First-principles data

According to PET-MAD-S 1.6 (machine-learned potential), Al3B3N5P (P3m1) (remark: doubtful: it includes the strain energy of another functional's geometry) has a formation energy of -0.45 eV/atom.

According to DFT-PBEsol, Ge3SSeTe (I4mm) has a formation energy of -0.16 eV/atom.

At the rev-vdW-DF2 level, TaV$_2$N$_3$ (P$\bar{6}$m2) shows a formation energy of -1.40 eV/atom.

According to DFT (LDA), Cd$_2$Mg$_3$S$_3$Se$_2$ (R3m) has a formation energy of -1.03 eV/atom.

At the vdW-DF level, Ge$_2$Bi$_2$Te$_5$ (Cm) shows a formation energy of -0.14 eV/atom. When Ge2Bi2Te5 (P-3m1) is measured, the formation enthalpy is -210 kJ/mol (powder, 298 K, EMF of concentration cells).

At the DFT-PBEsol level, LiCaCu$_4$ (Cmmm) (remark: doubtful: it includes the strain energy of another functional's geometry) shows a formation energy of -0.07 eV/atom.

According to PBEsol+SOC, LiYInP$_2$ (Pmmm) (remark: doubtful: it includes the strain energy of another functional's geometry) has a formation energy of -0.69 eV/atom.

According to PET-MAD-S 1.6 (machine-learned potential), AlB2-type BaGa2 (P6/mmm) has a formation energy of -0.59 eV/atom.